Computed values

With HSE06, we obtain for K₃BSe₃ (P6₃/m) a calculated VBM–CBM gap of 3.0 eV. With HSE06, we obtain for RbAlSi₇P₂ (P2₁/m) a calculated VBM–CBM gap of 1.0 eV. Calculations on Ca2OBr2 (Ibam) with HSE06 yield a calculated VBM–CBM gap of 5.2 eV. Calculations on MgSnN2 (Pna21) with HSE06 yield a calculated VBM–CBM gap of 2.3 eV. In experiments on MgSnN2 (alloy, Fm-3m), the band gap is 2.3 eV. Calculations on FeCoBe6 (Fm-3m) with r²SCAN yield a calculated VBM–CBM gap of 0.0 eV. Calculations on gallium(III) phosphide with HSE06 yield a calculated VBM–CBM gap of 2.3 eV. When GaP (F-43m) is measured, the band gap is 2.25 eV (zincblende, indirect). With HSE06, we obtain for GdLuO₂(O₂) (Cm) a calculated VBM–CBM gap of 5.7 eV. With r²SCAN, we obtain for Rb₄CuCdSnAs (Pmma) a calculated VBM–CBM gap of 0.6 eV. Calculations on Sr₂RuC₁₈H₁₈Br₄Cl₂ (P1̄) with r2SCAN+rVV10 yield a calculated VBM–CBM gap of 1.3 eV. Calculations on Sc₂WC₂N (P6₃/mmc) with r²SCAN yield a calculated VBM–CBM gap of 0.0 eV. With GW (G0W0 from r2SCAN), we obtain for CsSbSe4 (P-1) (start: r²SCAN) a calculated VBM–CBM gap of 2.0 eV. With G0W0 with spin-orbit coupling, we obtain for Ba₂SrO₃ (Immm) a calculated VBM–CBM gap of 4.1 eV. With GGA-PBEsol, we obtain for Hf₂AlC MAX phase a calculated VBM–CBM gap of 0.0 eV. Calculations on La₃BiS₆ (Pmn2₁) with r²SCAN yield a calculated VBM–CBM gap of 1.4 eV. With HSE06, we obtain for Pb₄Sn₂Ta₂O₁₃ (Imm2) a calculated VBM–CBM gap of 2.5 eV. Calculations on ZnAl₃GeN₅ (P222₁) with r²SCAN yield a calculated VBM–CBM gap of 2.9 eV. Calculations on zinc(II) selenide with HSE06 yield a calculated VBM–CBM gap of 2.3 eV. When it is measured, the band gap is 2.7 eV (p-type). With HSE06, we obtain for LuAuSn (F-43m) (remark: without spin-orbit coupling) a calculated VBM–CBM gap of 0.1 eV. Calculations on In₂B₃Se₃ (P1̄) with r²SCAN yield a calculated VBM–CBM gap of 0.9 eV. With PBE0, we obtain for Si₂(CN₂)N₂ (Aea2) a calculated VBM–CBM gap of 6.5 eV. With HSE06, we obtain for hexagonal indium zinc sulfide (P3̄m1) a calculated VBM–CBM gap of 1.0 eV. In the lab, ZnIn2S4 (hexagonal, P63mc) shows a band gap of 2.4 eV (powder, UV-vis diffuse reflectance). With HSE06, we obtain for BaWNF₅ (P2₁) a calculated VBM–CBM gap of 4.5 eV. With HSE06 with spin-orbit coupling, we obtain for germanium(II) sulfide (Cmcm) a calculated VBM–CBM gap of 0.4 eV. Measurements on GeS (phase not stated) find a band gap of 1.65 eV (indirect, bulk). With HSE06, we obtain for Hf₃ON₃Cl (R3̄m) a calculated VBM–CBM gap of 3.0 eV.